With HSE06 hybrid DFT, we obtain for a two-dimensional crystal of ordered W0.5Mo0.5O3 (isotropic in-plane strain of +1%) (remark: doubtful) an ionization energy of 9.86 eV.
With DFT (PBEsol), we obtain for Zr3Fe4Sb2 (zirconium iron antimonide) in No. 189 (P = 4.5 GPa) a volume of 15.9 Å³ per atom.
With PET-OMat-S (machine-learned potential), we obtain for In4TiAlAs5P in No. 8 a lowest optical phonon at the zone centre (negative if imaginary) of 42.72 cm⁻¹.
Calculations on YVN2Br2 in R3m (at 0.5 GPa) with PBE+D3(BJ) yield a change in volume of -1.263 %.
Calculations on cubic BiAlO3 with DFT (PBEsol) yield a lattice constant a of 3.754 Å, a density of 8.914 g/cm³, a mean distance to the nearest neighbour of 2.032 Å, a shortest distance from Bi to its first shell of neighbours of 2.654 Å and a longest distance from Bi to its first shell of neighbours of 2.654 Å. Measurements on BiAlO3 (perovskite, R3c) find a density of 8.201 g/cm³ (from unit-cell volume).
With DFT (PBEsol), we obtain for hcp Hf a lowest optical phonon at the zone centre (negative if imaginary) of 80.44 cm⁻¹.
Calculations on TiMoVN3 in Imm2 (at 6 GPa) with DFT (PBEsol) yield a volume of 9.1 Å³ per atom.
Calculations on BaLi2 intermetallic in No. 191 (using the BaAu2 cell parameters) with DFT (PBE) yield a mean distance to the nearest neighbour of 3.049 Å and a mean distance from the Li site to its 3 nearest neighbours of 2.812 Å.
With PBE+D3(BJ), we obtain for S in P3221 (at 1.5 GPa) a calculated band gap of 1.50 eV. Experiment gives S (orthorhombic, Fddd) at ambient pressure a band gap of 2.6 eV.
With PBE+U, we obtain for Eu2Co3Ga10 intermetallic in No. 127 a volume of 17.1 Å³ per atom.
Calculations on CaH2 in Fm-3m (at 3 GPa) with vdW-DF-C09 yield a lowest optical phonon at the zone centre (negative if imaginary) of 756.6 cm⁻¹.
With BLYP, we obtain for PbTiO3 in Pm-3m (at 8 GPa) a lowest optical phonon at the zone centre (negative if imaginary) of -138.2 cm⁻¹.
With RPBE, we obtain for NbAs (niobium arsenide) in No. 187 a calculated band gap of 0.00 eV. When NbAs (I41md) is measured, the band gap is 0 eV (metallic, no gap).
With DFT-LDA, we obtain for M'-type YTaO4 a calculated smallest direct gap of 4.352 eV. Experimentally, YTaO4 (C2/c) has an optical gap of 5.0 eV (single crystal, absorption edge from Tauc plots of polarized transmittance).
Calculations on Hg2Zn3SeTe4 in Imm2 (+3% biaxial strain in the (001) plane, other dimensions held) with DFT (PBE) yield a mean in-plane stress, positive in tension of 2.381 GPa.
Calculations on ordered Cd0.2Hg0.8Se in No. 44 with PBE0 yield a calculated smallest direct gap of 0.585 eV.
With PBE+U, we obtain for K2FeS2O6 in No. 12 a largest spin moment on one atom of 3.760 μB.
Calculations on GeSb2Te4 in No. 160 (-3% isotropic strain within the (0001) plane) with rev-vdW-DF2 yield a lattice constant a of 4.151 Å, a lattice constant c of 42.71 Å, a density of 6.462 g/cm³, a mean distance to the nearest neighbour of 2.964 Å, a shortest distance from Sb to its first shell of neighbours of 2.985 Å and a longest distance from Sb to its first shell of neighbours of 3.186 Å. Experiment gives unstrained GeSb2Te4 (stable, layered, R-3m) a density of 6.467 g/cm³ (calculated from lattice parameters).
Calculations on BaAg3Ga4 intermetallic in No. 123 with PET-OMat-S (machine-learned potential) yield a bulk modulus of 50 GPa.
Calculations on 2H-AgGaO2 in No. 194 (-1.2% isotropic strain within the (0001) plane) with PBE+D3 yield an electron effective mass of 0.30 electron masses.
Calculations on ferroelectric orthorhombic HfO2 with HSE06 hybrid DFT yield a calculated smallest direct gap of 6.240 eV. Experimentally, HfO2 (phase not stated) has a smallest direct gap of 5.9 eV.
Calculations on BaCa2As2 (barium calcium arsenide) in No. 164 with DFT-LDA yield a shear modulus (Hill average) of 22.74 GPa, a Young's modulus (Hill average) of 57.81 GPa, an elastic constant C11 of 72.01 GPa, an elastic constant C12 of 33.70 GPa and an elastic constant C13 of 29.57 GPa.
Calculations on YSc2In3N6 (yttrium scandium indium nitride) in No. 156 (+2% isotropic strain within the (0001) plane) with WC yield a calculated band gap of 1.29 eV.
Calculations on ordered GeS0.5Te0.5 in No. 6 with DFT (PBE) yield a lattice constant a of 4.351 Å, a lattice constant b of 4.007 Å, a lattice constant c of 5.993 Å, a density of 4.875 g/cm³, a mean distance to the nearest neighbour of 2.564 Å and a β of the conventional cell of 96.13 °.
With DFT-LDA, we obtain for In2PSb in R-3m a lowest optical phonon at the zone centre (negative if imaginary) of 81.53 cm⁻¹.
With r2SCAN meta-GGA, we obtain for Ni3Fe intermetallic in No. 225 a magnetic moment of 1.18 μB per atom. In experiments on Ni3Fe (Cu3Au type, Pm-3m), the saturation moment per atom is 1.2 μB (0 K, ordered state).
Calculations on Ga2CO in No. 156 (P = 10 GPa) with LAK yield a density of states within about 0.2 eV of the Fermi level of 0.097 states/eV per atom.
Calculations on MgCdZn2O4 in Cm (-3% uniaxial strain along [010]) with DFT (PBEsol) yield a longest distance from Zn to its first shell of neighbours of 2.019 Å and a mean transverse strain of 1.071 %.
With MACE-MPA-0 (machine-learned potential), we obtain for Zr3MoSi4 (zirconium molybdenum silicide) in No. 6 a bulk modulus of 154 GPa.
Calculations on LuNi4P2 (lutetium nickel phosphide) in No. 136 (+0.75% isotropic strain within the (100) plane) with r2SCAN meta-GGA yield a volume of 12.5 Å³ per atom.
Calculations on AlTaO4 (aluminum tantalum oxide) in No. 119 with DFT (PBE) yield a shear modulus (Hill average) of 72.23 GPa, a Young's modulus (Hill average) of 191.2 GPa, an elastic constant C11 of 368.8 GPa, an elastic constant C12 of 112.2 GPa and an elastic constant C13 of 122.4 GPa.
Calculations on Tl2LiSbI6 in No. 225 with r2SCAN meta-GGA yield a hole mass (harmonic mean over directions) of 1.187 m_e.